DFT results

1. m-LaVO₄: B3LYP (remark: the highest polar mode's) frequency of the q = 0 transverse optical mode 886 1/cm
2. calcite-type GaBO₃, geometry: r2SCAN: DD-RSH-CAM with spin-orbit coupling computed minimum direct energy gap 7.99 eV
3. alpha-GeSe (Pnma): PBE lattice parameter a 11.178 angstrom, c 4.544 angstrom [lab value: a = 10.833, b = 3.836, c = 4.395 Å (orthorhombic alpha-GeSe, single crystal, 250.7 K, Pnma setting, single-crystal XRD, on the paper's own axes)]
4. MgIn2S4 (Imma): BEEF-vdW volume per atom 23.1 Å^3/atom [lab value: MgIn2S4 (Fd-3m): volume 21.80 Å³/atom (diffraction)]
5. hauerite (MnS₂) (Pa3̄): revPBE+D3 (remark: D3 may have made this false) site-resolved spin magnetic moment of Mn 1.33 μB [lab value: ordered moment 5 μB (pyrite, for Mn)]
6. geikielite (MgTiO3) (R-3): B3LYP computed bandgap 5.55 eV [lab value: band gap 3.7 eV (298 K)]
7. zinc-blende BP (F-43m): r2SCAN+D4 lattice parameter a 4.521 angstrom [lab value: a = 4.537 Å (zinc blende)]
8. NiWO₄ (P2/c): RPBE (remark: the highest of several in any direction) LO phonon frequency at Γ 812 1/cm
9. Ba₆Ge₂₅ clathrate: BLYP lattice parameter a 15.243 angstrom [lab value: a = 14.563 Å (298 K, XRD)]
10. La3Ni (Pnma): LAK lattice parameter a 7.360 angstrom, lattice parameter b 10.689 angstrom, c 6.863 angstrom
11. wolframite-type MgWO4 (P2/c): PBE+U static dielectric constant ε0 14.7 [lab value: static permittivity 18 (298 K, component eps11, 5-500 kHz)]
12. PrPt (Pnma): BEEF-vdW volume per atom 25.3 Å^3/atom
13. BN (F4̄3m): r2SCAN+rVV10 isotropic shear modulus 405 GPa, Young's modulus (isotropic average) 905 GPa, ν (polycrystalline) 0.118, stiffness matrix element C11 825 GPa, stiffness matrix element C12 179 GPa, stiffness matrix element C13 179 GPa [lab value: shear modulus 405 GPa (cubic, polycrystal, 298 K, binderless sintered, grain size 2-12 um), Young's modulus 850 GPa (cubic, polycrystal, bulk, 100 nm indent depth, nanoindentation), Poisson's ratio 0.15 (cubic), C11 820 GPa, C12 190 GPa (cubic (c-BN))]
14. 2H-MoSe₂: PBE+U stiffness matrix element C33 1.8 GPa, stiffness matrix element C44 0.8 GPa, stiffness matrix element C66 50.9 GPa [lab value: C33 54.9 GPa (femtosecond pump-probe), C44 17.75 GPa (Raman spectroscopy), C66 71 GPa (single crystal, micro-Brillouin light scattering)]
15. Cr2N (P-31m): HSE06 volume per atom 11.1 Å^3/atom [lab value: volume 9.97 Å³/atom (diffraction)]
16. LuCd₄O(BO₃)₃ (Cm), geometry: r2SCAN: G0W0 and the Bethe-Salpeter equation, for the lowest exciton, which may be dark or indirect (remark: estimated for the indirect exciton, with the direct one at 4.06 eV) computed Eg^opt 3.87 eV
17. CsCdInTe3 (C2/c): r2SCAN+D4 formation energy from the elements -0.80 eV per atom
18. orthorhombic InVO₄, geometry: r2SCAN: LAK computed bandgap 3.79 eV
19. LuAg2 (I4/mmm): optB86b-vdW volume per atom 19.9 Å^3/atom
20. ZrSeS (P3m1): LDA volume per atom 22.3 Å^3/atom
21. SrSeO₄ (P2₁/c): BEEF-vdW formation energy from the elements -1.71 eV per atom [lab value: formation enthalpy -1143 kJ/mol (298 K)]
22. orthorhombic FeTe₂: BEEF-vdW lattice parameter a 5.290 angstrom, lattice parameter b 6.296 angstrom, c 3.915 angstrom [lab value: a = 5.29, b = 6.27, c = 3.86 Å (on the paper's own axes)]
23. Pb2MnO4 (P-421c): PBEsol formation energy from the elements -1.42 eV per atom
24. D022 NbAl₃ (I4/mmm): PET-OMat (a learned potential that was trained on PBE), at its own relaxed structure and not DFT's formation energy from the elements -0.42 eV per atom